## intermetallic Ag7Cu (P4/mmm, tetragonal), +2% isotropic strain within the (110) plane
HSE06 results
computed band gap: 0.00 eV

## vanadium molybdenum aluminum germanide (VMoAlGe3) (Cm, monoclinic)
r2SCAN results
density of states within about 0.4 eV of the Fermi level: 0.476 states/eV per atom

## cubic NbN, at a pressure of 1.5 GPa
r2SCAN results
volume: 10.7 Å³/atom
observed: NbN (Fm-3m) at ambient pressure: volume = 10.57 Å³/atom (diffraction)

## intermetallic VCo3 (P63/mmc, hexagonal), -3% isotropic strain within the (10-10) plane
HISS results
computed band gap: 0.00 eV

## scandium bismuth oxide (Sc3BiO) (Pm-3m, cubic)
vdW-DF2 results
energy of formation: -1.40 eV/atom

## In4AlP4Sb (R3m, rhombohedral)
r2SCAN results
volume: 26.3 Å³/atom

## cubic WC
LDA results
energy of formation: 0.18 eV/atom
observed: WC (hexagonal, P-6m2): formation enthalpy = -38.1 kJ/mol (298 K, error above 10%)

## ZrGe2 (P6222)
rev-vdW-DF2 results
volume: 18.1 Å³/atom
observed: ZrGe2 (Cmcm): volume = 17.78 Å³/atom (diffraction)

## Rb2InBr4Cl (I4mm, tetragonal)
r2SCAN results
volume: 37.7 Å³/atom

## calcium osmium iron phosphide (CaOsFeP2) (I-4m2, tetragonal)
r2SCAN+SOC results
density of states within about 0.2 eV of the Fermi level: 0.386 states/eV per atom

## tetragonal CHN, at a pressure of 1 GPa
r2SCAN+D3(BJ) results
volume: 11.4 Å³/atom

## TaCoRu (P63/mmc)
BEEF-vdW results
volume: 14.0 Å³/atom

## In2GaAlP4 (R3m), +1.6% biaxial strain in the (0001) plane, other dimensions held
r2SCAN results
mean distance to the nearest neighbour: 2.445 Å
shortest distance from Al to its first shell of neighbours: 2.366 Å
longest distance from Al to its first shell of neighbours: 2.460 Å

## inverse spinel Mg2TiO4 (Imma, orthorhombic)
PBEsol results
mean electron mass: 1.43 m_e

## intermetallic CoNiCu5 (Cm, monoclinic)
EAM (force field) results
remark: without LO-TO splitting
top optical phonon: 286 cm-1

## barium carbide (BaC2) (C2/m, monoclinic), lattice fixed to that of CaC2
MS2 results
hole mass (harmonic mean over directions): 1.420 m_e

## barium copper oxide (Ba2CuO3) (Immm, orthorhombic), +3.6% isotropic strain within the (001) plane
r2SCAN results
density of states within about 0.2 eV of the Fermi level: 0.117 states/eV per atom
energy relative to the unstrained cell: 17.91 meV/atom
mean in-plane stress, positive in tension: 4.609 GPa

## CuAlSiTe4 (I-4, tetragonal)
MACE-MPA-0 (machine-learned potential) results
lowest optical phonon at the zone centre (negative if imaginary): 59.16 cm⁻¹

## scandium cobalt fluoride (ScCoF6) (R-3, rhombohedral)
r2SCAN results
energy of formation: -3.16 eV/atom

## C6H2F4O2 (P21/c, monoclinic), +1% isotropic strain within the (010) plane
rVV10 results
volume: 10.5 Å³/atom

## RuWO4 (Cmmm)
PBEsol results
energy of formation: -1.60 eV/atom

## indium gallium selenide (InGaSe3) (P63/mmc, hexagonal)
PBEsol results
volume: 24.6 Å³/atom

## Co2Pt3Pd2 (C2/m), no spin
PBEsol results
volume: 13.6 Å³/atom

## C4H5NO4Se (P-1, triclinic), ε_[010] = +0.8%, uniaxial
HSE06+D3(BJ) results
remark: doubtful: a label or description may not fit the structure that was computed
energy relative to the unstrained cell: -0.050 meV/atom
uniaxial stress, positive in tension: -0.005 GPa